First-principles data

formula & space group & system & expt. & theory & result \\
\hline
W3MoS8 & Imm2 & -1.6% biaxial strain parallel to (010) & - & GFN1-xTB (tight binding) & harmonic mean of the directional hole effective masses 1.070 m₀ \\
2H-GaP & - & - & GaP (F-43m): shear modulus 55.3 GPa (isotropic average of measured elastic constants), Young's modulus 142 GPa & PET-MAD-S 1.6 (machine-learned potential) & GH 50.41 GPa; VRH Young's modulus 124.9 GPa; elastic stiffness constant C11 152.9 GPa; elastic stiffness constant C12 51.05 GPa; elastic stiffness constant C13 32.47 GPa; elastic stiffness constant C33 179.2 GPa \\
TiO2 & P3_221 & +1.6% biaxial strain parallel to (0001) & - & Buckingham (force field) & strain energy Es 1.258 meV/atom; mean biaxial stress (tension positive) 0.579 GPa \\
CaMnSe2 & I4_1/amd & - & - & LDA (VWN) & maximum spin magnetic moment on a single atom 4.234 Bohr magnetons \\
Na4Cl3Br & I4/mmm & +0.75% biaxial strain parallel to (100) & - & HSE06@PBE & calculated energy gap 5.87 eV \\
cubic CsPbCl3 & - & - & shear modulus 5.67 GPa (cubic perovskite, single crystal, 323 K, isotropic Hill average from single-crystal elastic constants, ultrasonic pulse), C44 5.04 GPa (by ultrasound), Poisson's ratio 0.373 (cubic perovskite, 323 K, Hill average of single-crystal constants, pulse ultrasonic elastic constants) & MACE-MPA-0 (machine-learned potential) & GH 9.86 GPa; VRH Young's modulus 25.65 GPa; elastic stiffness constant C11 45.59 GPa; elastic stiffness constant C12 9.34 GPa; elastic stiffness constant C44 6.40 GPa; ν_VRH 0.300 \\
zinc-blende GaAs & F-43m & - & band gap 1.5 eV (0 K) & DFT-PBEsol & calculated minimum direct band gap 0.415 eV \\
cubic ZnTe & - & - & volume 28.22 Å³/atom (diffraction) & RPBE+D4+SOC & volume per atom 28.0 Å^3/atom \\
GaBP2 & R3m & - & - & SCAN & calculated minimum direct band gap 1.073 eV \\
HfZr2GeO8 & P-4m2 & - & - & PET-OMat-S (machine-learned potential) & volume per atom 11.3 Å^3/atom \\
NbSiC2 & P3m1 & - & - & DFT-PBE & ΔHf 0.00 eV atom⁻¹ \\
EuPtAlGe2 & Imm2 & - & - & DFT (r2SCAN) & electronic density of states at the Fermi level N(EF) 0.430 states/eV per atom; near-EF spin polarization 34.44 %; maximum spin magnetic moment on a single atom 6.739 Bohr magnetons \\